According to GW (G0W0 from HSE06), GaAs in P42/mnm has a calculated Eg (direct) of 1.695 eV. As measured, GaAs (zincblende, F-43m) has a band gap of 1.42 eV (300 K, spectroscopic ellipsometry).
At the PBEsol0 level, Ca4Si2Se7S in Pm shows a calculated Eg (direct) of 3.986 eV.
At the HSE06 level, MgSiO3 in Ibam (applied [001]–[010] shear of +2.25%) shows a calculated Eg (direct) of 6.521 eV, an E_strained − E_unstrained of 1.159 meV atom⁻¹ and a shear stress of 1.181 GPa. When unstrained MgSiO3 (enstatite, Pbca) is measured, the band gap is 8.8 eV (300 K, normal-incidence specular reflectance).
At the LDA level, PtHf2S4Se2 in P3m1 shows a calculated Eg (direct) of 1.102 eV.